## c-boron monophosphide, +3% [111] uniaxial strain
PBE+D3(BJ) results
atomic volume: 12 Å³/atom
experimental value: unstrained BP (F-43m): volume 11.68 Å³/atom (diffraction)

## wurtzite lithium chloride
LDA results
atomic volume: 19 Å³/atom
experimental value: LiCl (Fm-3m): volume 17.00 Å³/atom (diffraction)

## Ag2Au3Pt4Sn3 (space group P-3m1), pressure: 9 GPa
PET-OMAD-S (machine-learned potential) results
atomic volume: 16 Å³/atom

## In2Sb2Se3Te3 (space group Imm2), -1% [001] uniaxial strain
GGA-PBEsol results
atomic volume: 27 Å³/atom

## MgSnTe2 (space group P4/mmm)
GGA-PBE results
atomic volume: 30 Å³/atom

## α-SnCN2H5I3 (space group Amm2), +1.5% [010] uniaxial strain
r²SCAN results
atomic volume: 22 Å³/atom
experimental value: unstrained SnCN2H5I3 (Amm2): volume 21.13 Å³/atom (340 K, diffraction)

## GeSi7 (space group P-43m), -1.5% biaxial strain in the (001) plane
GGA-PBEsol results
atomic volume: 20 Å³/atom

## Mo3S8W (space group Pmm2)
SevenNet-0+D3(BJ) (machine-learned potential) results
atomic volume: 17 Å³/atom